* Zr2Ni3Si in No. 194, (11-22) surface plane, nonmagnetic calculation: DFT (r2SCAN) surface energy 2.07 J/m2
* BaZrO3 in I4/mcm: r²SCAN+rVV10 formation energy -3.67 eV/atom; vs experiment: BaZrO3 (Pm-3m): formation enthalpy -1780 kJ/mol (298 K, Barin's thermochemical tables)
* Ta2SbO6F in Imma: G₀W₀@r²SCAN calculated band gap by G0W0 3.61 eV
* Li2GeVO5 in No. 129: DFT (r2SCAN) elongation of the equilibrium shape 1, flatness of the equilibrium shape 1.341, mean surface energy of the equilibrium shape 0.87 J/m², formation energy of a 5 nm particle -2.232 eV per atom
* HoCr2Ge2C in No. 123: DFT (r2SCAN) (remark: 4f moments left out) largest atomic moment 1.57 μB, magnetisation 0.00 T, size of the spin polarisation at Fermi level 0.00 %, lead of parallel spins over the best other order -21 meV per magnetic atom
* BaRh2Si9 in C2/c, (010) surface: DFT (r2SCAN) work function 4.42 eV
* CBrF3 in No. 36: r²SCAN+rVV10 density 2.94 g/cm³, energy above competing phases 88 meV/atom, cohesive energy 3.81 eV/atom
* Ba(SCN)2 in C2/c: G₀W₀@r²SCAN calculated band gap by G0W0 6.69 eV